Calculated properties

## Nb4Pd4Pt3 (#12)
r²SCAN results
volume: 15.8 Å³/atom

## La6SiSb2Se3 (#12)
r²SCAN+rVV10 results
volume: 30.9 Å³/atom

## Rb2Zn3Se4 (#72)
r²SCAN+rVV10 results
volume: 26.3 Å³/atom

## K2ReBr5Cl (#107)
r²SCAN+rVV10 results
volume: 29.6 Å³/atom

## CaNi2Ga3 (Cmcm)
r²SCAN results
volume: 16.1 Å³/atom

## Y5MgIn6 (#71)
r²SCAN results
volume: 25.8 Å³/atom

## MgTi2O4 (P1)
r²SCAN+U results
volume: 11.2 Å³/atom

## TcIBr3 (#9)
r²SCAN+rVV10 results
volume: 30.9 Å³/atom

## C5H6N10O (#2)
r²SCAN+rVV10 results
volume: 9.1 Å³/atom
measured: volume 9.53 Å³/atom (170 K, diffraction)

## LaRuIrSi2 (#119)
r²SCAN results
volume: 17.8 Å³/atom

## LaZnAl2Si (#107)
r²SCAN results
volume: 19.4 Å³/atom

## FePd7 (#139)
r²SCAN results
volume: 14.7 Å³/atom

## La3Y3Al22 (#8)
r²SCAN results
volume: 20.2 Å³/atom

## Hf2BCl2 (#166)
r²SCAN+rVV10 results
volume: 18.6 Å³/atom

## Ba2Ag5Ga3 (#115)
r²SCAN results
volume: 23.6 Å³/atom

## TlCuMn2Cl8 (#147)
r²SCAN+U+rVV10 results
volume: 23.9 Å³/atom

## CsNpTe2 (R-3m)
r²SCAN+rVV10 results
volume: 41.1 Å³/atom

## Sr3Pt4Al4 (I-43m)
r²SCAN results
volume: 22.0 Å³/atom

## Ba3Al2HfO8 (#164)
r²SCAN results
volume: 15.2 Å³/atom

## Rh5Pt3 (#65)
r²SCAN results
volume: 14.3 Å³/atom

## Rh4Sn3Ge (Pm)
r²SCAN results
volume: 17.9 Å³/atom

## DyCu(TeO3)2Cl (P21/c)
r²SCAN+U results
volume: 16.5 Å³/atom
measured: volume 16.48 Å³/atom (293 K, diffraction)

## Y5Ni2Ge (#140)
r²SCAN results
volume: 23.2 Å³/atom

## K3Pb2Cl8 (#2)
r²SCAN+rVV10 results
volume: 36.4 Å³/atom